First-principles data

ordered Mg₀.₅Zn₀.₅O [P3m1], uniaxial strain ε = -1% along [11̄00] by DFT-PBE => E(ε) − E(0) 0.512 meV/atom, longitudinal stress in uniaxial tension (+) or compression (−) -1.227 GPa
Ti₂V₂Si₃Pd [Pm] by DFT-PBE => density of states within about 0.2 eV of the Fermi energy 0.762 states/eV per atom
Ga₃Ni₉C [P4/mmm] by DFT-PBE => mean atomic volume 11.3 Å3/atom
AlLaLu₂O₆ [I4/m] by PBE+rVV10L (remark: doubtful) => directionally averaged hole effective mass (harmonic mean) 1.543 mₑ
ordered TiSi₀.₅Ge₀.₅ [P2/m], uniaxial strain ε = -1.2% along [100] by PET-OMat-S (machine-learned potential) (remark: without LO-TO splitting) => highest optical phonon frequency at Γ 354 cm^-1
In₇Au₄Sb [Amm2] by LAK => calculated band gap Eg 0.00 eV
ZnCd₂MgO₄ [Pm], ε_biax = +1.6% in the (100) plane, all other strains zero by HSE06@PBE => calculated band gap Eg 1.96 eV
GaB2N2As [P3m1], at 5 GPa by DFT-PBE => mean atomic volume 10.3 Å3/atom
CuBS₂ [I4̄2d] by DFT-PBEsol => wavenumber of the lowest-lying optical phonon at the Brillouin zone centre (negative if imaginary) 100.0 cm^-1, average high-frequency dielectric constant 8.553, directionally averaged long-wavelength refractive index 2.925
L21 AlCo₂V by DFT (LDA) => density of states within about 0.2 eV of the Fermi energy 0.568 states/eV per atom, Fermi velocity averaged over the Fermi surface 2.314 10⁵ m/s, spin polarization near the Fermi level 71.04 %, largest single-site spin moment (m_max) 0.855 μB [experiment: ordered moment 0.92 μB (for Co)]
ScGaAl2N4 [Cm], +0.8% biaxial strain in the (010) plane by DFT-PBE => cell length a 11.95 Å, length of lattice vector b 3.227 Å, c lattice constant 5.664 Å, volumetric mass density 3.878 g/cm^3, mean nearest-neighbour distance 1.941 Å, shortest Ga nearest-neighbour distance 1.950 Å
B1 ZnO, -2% biaxial strain parallel to (110) by DFT-PBE => static dielectric constant κ 27.7 [experiment: unstrained ZnO (P63mc): static permittivity 8.75]
MnFe3Ni12 [P4/mmm] by DFT-PBE (remark: doubtful: it includes the strain energy of another functional's geometry) => ΔEf -0.08 eV per atom
Ba8Bi4OH2 [I4/mmm] by DFT-PBEsol => elastic stiffness coefficient c33 66.37 GPa, elastic stiffness coefficient c44 15.54 GPa, Poisson's ratio from the Hill-averaged bulk and shear moduli 0.248, polycrystalline longitudinal sound velocity 3.093 km/s, polycrystalline transverse sound velocity 1.791 km/s, Debye temperature from elastic constants 182.8 K
PbSn₂Y [P4/mmm] by PET-OMat-S (machine-learned potential) => bulk modulus 52 GPa
RuRh [C2], at 12 GPa by DFT-PBE => density of states within about 0.2 eV of the Fermi energy 0.910 states/eV per atom
Ti₆HfC₇ [R3̄m] by BLYP => calculated band gap Eg 0.00 eV
rock-salt InN [Fm-3m], on the lattice of ZrN by DFT (LDA) => calculated band gap Eg 0.63 eV [experiment: unstrained InN (P63mc): band gap 0.7 eV (300 K, direct)]
SnHfS₄ [Cmmm] by AM05 => ΔEf -0.79 eV per atom
Mn3CoNi4 [Cmmm] by DFT-PBE => calculated band gap Eg 0.00 eV
Cd₄SSe₂Te [Pm] by PET-MAD-S 1.6 (machine-learned potential) (remark: without LO-TO splitting) => highest optical phonon frequency at Γ 250 cm^-1
Ga3AlP4 [Amm2], +1% biaxial strain in the (001) plane by PW91 => mean atomic volume 21.4 Å3/atom
In2CO [P-6m2] by DFT (LDA) => density of states within about 0.2 eV of the Fermi energy 0.124 states/eV per atom
Cu₂LiRbTe₂ [P3̄m1] by WC => ΔEf -0.54 eV per atom